DFT results

Task: estimate the DFT-PBE result for tetragonal HgNaP (space group P4/nmm, No. 129) (remark: without LO-TO splitting).
Answer: highest Γ-point phonon frequency 269 cm^-1

Q: What does DFT-r2SCAN give for Ag2V3S6Te (space group P-62m) (+2.4% uniaxial strain along [1-100], other dimensions held)?
A: The electronic DOS in a window of about ±0.4 eV centered on the Fermi energy is 0.447 states/eV per atom, the strain energy per atom is 4.482 meV atom⁻¹ and the uniaxial stress (tension positive) is 3.494 GPa.

Q: What does PET-OMat-S (machine-learned potential) give for tetragonal ordered HgSe0.8Te0.2 (space group I-4m2, No. 119)?
A: The polycrystalline shear modulus in the Voigt-Reuss-Hill approximation is 14.43 GPa, the E_Hill is 38.53 GPa, the single-crystal elastic constant C11 is 64.02 GPa, the single-crystal elastic constant C12 is 19.95 GPa, the single-crystal elastic constant C13 is 33.30 GPa and the single-crystal elastic constant C33 is 48.30 GPa.

Q: What does DFT (LDA) give for trigonal V2SSe2 (space group P-3m1, No. 164) (2 GPa)?
A: The net spin moment is 0.23 μ_B/atom.

Task: estimate the HSE06@PBE result for monoclinic ordered GeS0.5Se1.5 (space group C2, No. 5) ((100)-plane biaxial strain: +2%).
Answer: computed direct gap Eg,dir 2.726 eV

Task: estimate the PBEsol+D3(BJ) result for hexagonal ordered Hg0.5Zn0.5Se (space group P63mc, No. 186).
Answer: computed energy gap 0.00 eV

Task: estimate the DFT-PBE result for βII-VLi3O4 (ε = +1.6% along [010], all other strain components zero) (remark: without LO-TO splitting).
Answer: highest Γ-point phonon frequency 815 cm^-1
Measurements on unstrained VLi3O4 (Pmn21) find a highest zone-centre phonon of 884 cm⁻¹ (powder, infrared absorption).

Task: estimate the DFT-r2SCAN result for NbRu2Al (space group Fm-3m) (at 3 GPa).
Answer: electronic DOS in a window of about ±0.2 eV centered on the Fermi energy 0.043 states/eV per atom

Task: estimate the DFT-r2SCAN result for ThAu (space group Cmcm) (+3% biaxial strain in the (001) plane).
Answer: computed energy gap 0.00 eV

Task: estimate the SevenNet-0 (machine-learned potential) result for tetragonal LiBGeO4 (space group I-4, No. 82) ((001)-plane biaxial strain: +2.4%).
Answer: strain energy per atom 4.468 meV atom⁻¹ and half-trace of the in-plane stress tensor (compression negative) 2.849 GPa

Task: estimate the PBE+D3(BJ) result for rhombohedral GaAuSTe (space group R3m, No. 160) (1 GPa).
Answer: a 4.173 Å, cell parameter along the c axis 19.90 Å, ρ 7.076 g/cm^3, avg. NN distance rNN 2.397 Å, shortest center-to-vertex distance in the Ga coordination polyhedron 2.239 Å and longest Ga bond length in the first coordination shell 2.239 Å

Q: What does DFT-r2SCAN give for orthorhombic Cu5Ir5YNa (space group Cmm2, No. 35)?
A: The electronic DOS in a window of about ±0.4 eV centered on the Fermi energy is 0.629 states/eV per atom.

Task: estimate the DFT-PBE result for MoMnB2 (space group I41md).
Answer: computed energy gap 0.00 eV

Q: What does PET-OMAD-S+D3(BJ) (machine-learned potential) give for rhombohedral ordered Sc0.5In0.5N (space group R-3m, No. 166) ((0001)-plane biaxial strain: +0.5%)?
A: The strain energy per atom is 0.788 meV atom⁻¹ and the half-trace of the in-plane stress tensor (compression negative) is 2.157 GPa.

Task: estimate the DFT-PBE result for tetragonal NbPbSr2O6 (space group P4mm, No. 99).
Answer: enthalpy of formation -2.28 eV atom⁻¹

Task: estimate the EAM (force field) result for hexagonal CuCo3 (space group P-6m2, No. 187) (remark: without LO-TO splitting).
Answer: highest Γ-point phonon frequency 310 cm^-1

Q: What does rSCAN give for monoclinic V2Ti2Si3Ge (space group Pm, No. 6) (uniaxial strain ε = -1.2% along [100])?
A: The electronic DOS in a window of about ±0.2 eV centered on the Fermi energy is 0.642 states/eV per atom.

Task: estimate the TPSS result for WTiO4 (space group Cmmm) (-0.5% biaxial strain in the (100) plane).
Answer: electronic DOS in a window of about ±0.2 eV centered on the Fermi energy 0.581 states/eV per atom

Task: estimate the DFT (LDA) result for monoclinic Si4CSn3 (space group Pm, No. 6) (0.5 GPa) (remark: doubtful: the k-mesh, or the interpolation on it, may be too coarse).
Answer: electronic DOS in a window of about ±0.2 eV centered on the Fermi energy 0.212 states/eV per atom

Task: estimate the GW (G0W0 from PBE) result for trigonal ordered AlSe0.75S0.25 (space group P3m1, No. 156).
Answer: computed energy gap 2.02 eV

Task: estimate the DFT-PBEsol result for rock-salt HfN (space group Fm-3m) (+1% biaxial strain in the (001) plane).
Answer: electronic DOS in a window of about ±0.2 eV centered on the Fermi energy 0.298 states/eV per atom, Fermi-surface average of vF 10.97 10⁵ m/s, strain energy per atom 4.844 meV atom⁻¹ and half-trace of the in-plane stress tensor (compression negative) 6.604 GPa

Task: estimate the HSE06@PBE result for cubic Si3N4.
Answer: computed energy gap 4.74 eV
When it is measured, the band gap is 4.8 eV (cubic spinel, powder, soft X-ray absorption and emission spectroscopy).

Task: estimate the DFT-PBEsol result for Cs2AgGaCl6 (space group P4/mmm).
Answer: electronic DOS in a window of about ±0.2 eV centered on the Fermi energy 0.111 states/eV per atom

Task: estimate the PBE+D3(BJ) result for monoclinic KRbH4N2 (space group Pm, No. 6) (uniaxial strain ε = -0.75% along [100]).
Answer: electron effective mass 0.41 m0

Task: estimate the DFT-PBEsol result for hexagonal CrMnP2 (space group P-6m2, No. 187) (3 GPa).
Answer: net spin moment 0.00 μ_B/atom

Q: What does DFT-r2SCAN give for cubic MnS (space group F-43m, No. 216) (2 GPa)?
A: The electronic DOS in a window of about ±0.2 eV centered on the Fermi energy is 0.338 states/eV per atom, the Fermi-surface average of vF is 2.497 10⁵ m/s, the near-EF spin polarization is -32.43 % and the largest local spin magnetic moment μ_spin is 4.349 Bohr magnetons.
When MnS (β, zinc blende, F-43m) at ambient pressure is measured, the ordered moment is 5 μB (for Mn).

Task: estimate the PBE+U result for Na3VF7 (space group P4/mbm).
Answer: average volume per atom 14.0 A^3/atom

Q: What does r2SCAN+D3(BJ) give for monoclinic Mo3WSeTe7 (space group Pm, No. 6) ((001)-plane biaxial strain: +1.6%)?
A: The average volume per atom is 25.4 A^3/atom.

Q: What does PET-MAD-S 1.6 (machine-learned potential) give for cubic GeC (space group Fm-3m, No. 225) (lattice fixed to that of SiC)?
A: The polycrystalline shear modulus in the Voigt-Reuss-Hill approximation is 294.6 GPa, the E_Hill is 723.5 GPa, the single-crystal elastic constant C11 is 787.1 GPa, the single-crystal elastic constant C12 is 271.1 GPa and the single-crystal elastic constant C44 is 321.8 GPa.

Q: What does MACE-MPA-0 (machine-learned potential) give for cubic NbZrBa2O6 (space group Fm-3m, No. 225)?
A: The Debye temperature from elastic constants is 471.2 K.

Q: What does DFT-PBEsol give for cubic Ni2CoCu (space group F-43m, No. 216)?
A: The lowest q = 0 optical phonon frequency ν_opt (minus sign if imaginary) is 206.2 cm^-1.

Q: What does DFT-PBE give for a two-dimensional crystal of IrCoCl6 (in-plane εxx = εyy = +2.25%)?
A: The E_vac − E_CBM is 5.45 eV.